Ga4NP2As (space group P3m1) was studied in PBEsol, where its volume equals 18.4 Å³/atom.
As measured, Ru (P63/mmc) has a volume of 13.55 Å³/atom (diffraction). Within EAM (force field), ruthenium (Ru) is found to have a volume of 13.6 Å³/atom.